Computed values

| formula | space group | system | functional | remark | result | lab value |
|---|---|---|---|---|---|---|
| As5P3 | No. 156 | +3% strain along [11-20], no Poisson relaxation | HSE06+D3(BJ) | - | calculated band gap 0.00 eV | - |
| SrLuCuS3 | No. 63 | - | PET-OMAD-S (machine-learned potential) | without LO-TO splitting | highest zone-center phonon 293 cm⁻¹ | - |
| Zn2SnSiAs4 | No. 82 | - | MACE-MPA-0 (machine-learned potential) | - | formation energy -0.19 eV per atom | - |
| MgNi3S4 | No. 215 | - | PET-OMat-S (machine-learned potential) | - | lowest optical phonon at the zone centre (negative if imaginary) 92.78 cm⁻¹ | - |
| AgIrCu | No. 129 | - | PET-OMat-S (machine-learned potential) | - | shear modulus (Hill average) 48.71 GPa; Young's modulus (Hill average) 132.9 GPa; elastic constant C11 247.1 GPa; elastic constant C12 114.9 GPa; elastic constant C13 145.3 GPa; elastic constant C33 173.6 GPa | - |
| hexagonal InGaO3 | No. 194 | [11-20] axis strained uniaxially by -2.25% | r2SCAN+D4 | - | volume 11.3 Å³ per atom | unstrained InGaO3 (P63/mmc): volume 11.42 Å³/atom (diffraction) |
| Ti2RuAl5 | Cmmm | - | PET-MAD-S 1.6 (machine-learned potential) | without LO-TO splitting | highest zone-center phonon 366 cm⁻¹ | - |
| LaSc2AlN4 | No. 47 | in the YSc2AlN4 lattice | DFT (PBEsol) | - | density of states within about 0.2 eV of the Fermi level 0.176 states/eV per atom | - |
| LiMgHgP | No. 216 | - | DFT (PBEsol) | - | lowest optical phonon at the zone centre (negative if imaginary) 85.45 cm⁻¹ | - |
| 4H-gallium(II) selenide | - | [11-20] axis strained uniaxially by -1% | r2SCAN+D3(BJ) | - | lowest optical phonon at the zone centre (negative if imaginary) 12.26 cm⁻¹ | - |
| ScGaAl2N4 | No. 156 | [0001] axis strained uniaxially by +0.5% | r2SCAN meta-GGA | - | mean transverse strain -0.124 % | - |
| ScIr2Ga | Fm-3m | +2% biaxial strain in the (110) plane, other dimensions held | DFT (PBEsol) | - | density of states within about 0.2 eV of the Fermi level 0.131 states/eV per atom; energy relative to the unstrained cell 17.23 meV/atom; mean in-plane stress, positive in tension 8.857 GPa | - |
| In6N5As | No. 157 | - | GAM | - | lowest optical phonon at the zone centre (negative if imaginary) 74.97 cm⁻¹ | - |
| Mo6Sn2O | No. 164 | - | DFT-LDA | doubtful: it includes the strain energy of another functional's geometry | formation energy -0.11 eV per atom | - |
| RhNiP | No. 216 | - | SOGGA | - | elastic constant C44 65.63 GPa; Drude plasma energy (mean over directions) 5.627 eV; resistivity times mean free path, ρλ (mean over directions) 10.34 10⁻¹⁶ Ω m²; Poisson's ratio (Hill average) 0.363; longitudinal speed of sound in a polycrystal 6.283 km/s; transverse speed of sound in a polycrystal 2.915 km/s | - |
| MgPt2Ga | No. 139 | - | HISS | - | calculated band gap 0.00 eV | - |
| Hf2ZrTe4SSe | No. 8 | - | BEEF-vdW | - | density of states within about 0.4 eV of the Fermi level 0.239 states/eV per atom; energy of mixing from Hf2ZrS5Se and Hf2ZrTe5Se in the Cm structure 7.032 meV/atom | - |
| calcium disulphide | No. 71 | - | SevenNet-l3i5 (machine-learned potential) | - | shear modulus (Hill average) 16.03 GPa; Young's modulus (Hill average) 42.67 GPa; Poisson's ratio (Hill average) 0.331; longitudinal speed of sound in a polycrystal 5.077 km/s; transverse speed of sound in a polycrystal 2.552 km/s; elastic Debye temperature 297.8 K | - |
| TaWMo2P4 | No. 42 | - | PET-OMat-S (machine-learned potential) | - | shear modulus (Hill average) 134.9 GPa; Young's modulus (Hill average) 332.8 GPa; Poisson's ratio (Hill average) 0.233; longitudinal speed of sound in a polycrystal 6.394 km/s; transverse speed of sound in a polycrystal 3.771 km/s; elastic Debye temperature 505.7 K | - |
| TePCl | P3m1 | - | DFT-LDA | - | volume 23.4 Å³ per atom | - |
| Sr4ZrPb3O12 | P-1 | - | mBEEF | - | hole mass (harmonic mean over directions) 1.014 m_e | - |
| YGaAl2N4 | No. 25 | +3.6% strain along [010], no Poisson relaxation | MACE-MPA-0+D3(BJ) (machine-learned potential) | - | energy relative to the unstrained cell 13.22 meV/atom; uniaxial stress, positive in tension 9.057 GPa | - |
| Au2MgZnAs2 | No. 115 | - | HSE12s | - | volume 20.0 Å³ per atom | - |
| NaCuC2 | No. 123 | - | MACE-MPA-0 (machine-learned potential) | without LO-TO splitting | highest zone-center phonon 1886 cm⁻¹ | - |
| MgCu2SnSe4 | I-4 | - | r2SCAN meta-GGA | - | lowest optical phonon at the zone centre (negative if imaginary) 59.05 cm⁻¹ | - |
| CuAgAl2Te4 | I-4 | - | optB88-vdW | - | volume 30.4 Å³ per atom | - |
| CaYAu2Zn2 | No. 12 | - | DFT (PBEsol) | - | volume 20.8 Å³ per atom | - |
| RuIn3 | No. 136 | [110] axis strained uniaxially by +2.4% | r2SCAN meta-GGA | - | lattice constant a 7.099 Å; lattice constant c 7.210 Å; density 8.147 g/cm³; mean distance to the nearest neighbour 2.680 Å; shortest distance from In to its first shell of neighbours 2.655 Å; longest distance from In to its first shell of neighbours 2.788 Å | unstrained RuIn3 (P42/mnm): a = 7.003, c = 7.247 Å (diffraction) |
| AuGaSe2 | No. 122 | - | WC | - | calculated band gap 0.00 eV | - |
| Hf3S4Se2 | No. 8 | - | PET-OMAD-S+D3(BJ) (machine-learned potential) | - | formation energy -1.58 eV per atom | - |
| MoCu2 | P6/mmm | - | DFT (PBEsol) | without LO-TO splitting | highest zone-center phonon 259 cm⁻¹ | - |
| Y4AsP2Se | No. 10 | biaxial ε∥ = +0.75%, (001) plane | r2SCAN meta-GGA | - | lattice constant a 7.066 Å; lattice constant b 4.079 Å; lattice constant c 7.008 Å; density 4.986 g/cm³; mean distance to the nearest neighbour 2.843 Å; shortest distance from Se to its first shell of neighbours 2.936 Å | - |